Simulation summary

- tetragonal CuIn₂AsSe₂ (I-4m2): r2SCAN+rVV10 formation energy -0.47 eV per atom
- RbTaF6 (Fm-3m): HSE calculated least direct gap 8.81 eV
- orthorhombic WReCo₂Si₂ (Imm2): r²SCAN shear modulus 183.1 GPa, Young's modulus 460 GPa
- triclinic NaSbSe₂ (P-1): DD-r2SCANH with spin-orbit coupling excess of the least direct gap over the band gap by DD-r2SCANH 0.16 eV
- orthorhombic NaAuS (Fddd): r2SCAN+rVV10 calculated least direct gap 2.31 eV
- LaTiF7 (Pmmn): r2SCAN+rVV10 magnetic moment 0.00 μB per atom
- rhombohedral BiFeO₃ (R3c): HSE largest atomic moment 3.93 μB, magnetisation 0.00 T, lead of parallel spins over the best other order -188 meV per magnetic atom; vs expt.: ordered moment 4.11 μB (rhombohedrally distorted perovskite, single crystal, for Fe); BiFeO3 (rhombohedral R3c): saturation magnetisation 0.0149 T (film, 298 K, weak ferromagnetism, maximum field 30 kOe, substrate contribution subtracted, magnetic hysteresis loop)
- tetragonal Rb₂PdICl₅ (I4mm): r2SCAN+rVV10 density 3.81 g/cm³, energy above competing phases 28 meV/atom, cohesive energy 2.94 eV/atom
- orthorhombic Cs₃Ag₃Bi₂ (Cmcm): HSE calculated least direct gap 1.04 eV
- tetragonal CeCuAs₂ (P4/nmm): GGA-PBE formation energy -0.84 eV per atom
- orthorhombic Na₂NpF₆ (Immm): r²SCAN (remark: the magnetic order is undecided) magnetic moment 0.33 μB per atom
- Ca3Mn2Fe3O12 (P1): r²SCAN volume 11.7 Å³ per atom